Computed values

PdB (space group P-3m1, #164) / r2SCAN (remark: without LO-TO splitting) / top optical phonon 618 cm⁻¹
RuLaBa2O6 (space group P-1, #2), at p = 4 GPa / HSE06 (remark: not the ground state; without LO-TO splitting) / top optical phonon 785 cm⁻¹
CaRbCsBr4 (space group I4mm, #107), with the lattice vectors of CsRbCaCl4 / r2SCAN (remark: without LO-TO splitting) / top optical phonon 311 cm⁻¹
InBPSb (space group R3m, #160) / PBEsol (remark: without LO-TO splitting) / top optical phonon 681 cm⁻¹
HgCu2GeSe2Te2 (space group Fmm2, #42), biaxially strained by -0.8% in the (010) plane / r2SCAN (remark: without LO-TO splitting) / top optical phonon 246 cm⁻¹
Pb2NaKBr6 (space group R3, #146) / r2SCAN (remark: without LO-TO splitting) / top optical phonon 145 cm⁻¹
RhNaO2 (space group R3m, #160) / PBEsol (remark: without LO-TO splitting) / top optical phonon 513 cm⁻¹
AlAg2F5 (space group Immm, #71) / PBEsol (remark: without LO-TO splitting) / top optical phonon 578 cm⁻¹
barium metavanadate (space group Pbam, #55), with the lattice vectors of BaNb2O6 / HSE06 (remark: without LO-TO splitting) / top optical phonon 975 cm⁻¹
ordered Zr2.5Ti0.5Sn (space group I4/mmm, #139), +1.5% shear, axes [001] and [110] / PET-OMat-S (machine-learned potential) (remark: without LO-TO splitting) / top optical phonon 200 cm⁻¹
Al2CO (space group R-3m) / PBEsol (remark: without LO-TO splitting) / top optical phonon 759 cm⁻¹
zinc germanate (space group I-42m, #121), with the lattice vectors of Zn2SiO4 / rigid-ion Morse (force field) (remark: without LO-TO splitting) / top optical phonon 889 cm⁻¹ [experimental value: unstrained Zn2GeO4 (R-3): highest zone-centre phonon 802 cm⁻¹ (micro-Raman)]